DFT results

According to rSCAN, Rb2LuAgCl6 (space group Fm-3m) has a V/N of 29 Å3/atom.
At the r2SCAN+D4 level, InSe (space group Pnnm) shows a lowest zone-centre optic mode frequency (negative when imaginary) of 36.64 cm^-1, an average electronic part of the relative permittivity of 10.27 and a zero-frequency electronic refractive index (directional average) of 3.204. As measured, InSe (layered, R3m) has an electronic permittivity of 7 (along c, reflectivity).